- AuCu (I4_1/amd): DFT-HSE06 formation energy -0.1 eV per atom [expt.: AuCu (P4/mmm): formation enthalpy = -17.99 kJ/mol (320 K, liquid tin solution calorimetry)]
- Ba3WO6 (tribarium tungstate) (C2/m): DFT-r2SCAN formation energy -2.9 eV per atom